Calculated properties

- tetragonal NiPt5Rh2 in I4/mmm: r²SCAN net magnetic moment μ 0.37 μ_B/atom
- tetragonal HfVN2 in I41/amd: r²SCAN (remark: not the ground state) net magnetic moment μ 0.57 μ_B/atom
- TaV2Pd9 in P-3m1: GGA-PBEsol net magnetic moment μ 0.29 μ_B/atom
- tetragonal Fe6TlGe in P4/mmm: HISS (remark: doubtful: it relaxed to a cell whose proportions differ from the given one's by over 8%) net magnetic moment μ 2.33 μ_B/atom
- CrHfAs2 in P-3m1, -2% biaxial strain in the (0001) plane: HSEsol net magnetic moment μ 0.00 μ_B/atom
- orthorhombic NbCo2 in Immm: PBEsol+SOC net magnetic moment μ 0.50 μ_B/atom
- GdIr2Si2 in I4/mmm, +2% biaxial strain in the (001) plane: MGGAC net magnetic moment μ 0.00 μ_B/atom
- trigonal ZrVI6 in P-31m, pressure: 4 GPa: LDA (remark: not the ground state) net magnetic moment μ 0.31 μ_B/atom
- rhombohedral WVTe4 in R3m: r²SCAN net magnetic moment μ 0.17 μ_B/atom
- tetragonal ScRuCo2C in P4/mmm, -2% equibiaxial strain in (001): optB88-vdW net magnetic moment μ 0.19 μ_B/atom
- L10 NiPd: r²SCAN+SOC net magnetic moment μ 0.60 μ_B/atom
- rhombohedral VS2 in R-3m: TM net magnetic moment μ 0.24 μ_B/atom
- tetragonal Sr4Mn4Sn3Ge in I4mm: GGA-PBEsol (remark: not the ground state) net magnetic moment μ 1.22 μ_B/atom
- cubic Cr2Ni in Fd-3m, using the Cr2Ir cell parameters: r²SCAN net magnetic moment μ 0.00 μ_B/atom
- triclinic CuSeO3 in P-1, using the AgSeO3 cell parameters: BEEF-vdW (remark: doubtful: it relaxed to a cell whose proportions differ from the given one's by over 8%) net magnetic moment μ 0.20 μ_B/atom; vs lab value: unstrained CuSeO3 (Pnma): saturation moment per atom 0.14 μB (powder, magnetometry)
- rhombohedral MgMnC2O6 in R-3: LDA net magnetic moment μ 0.50 μ_B/atom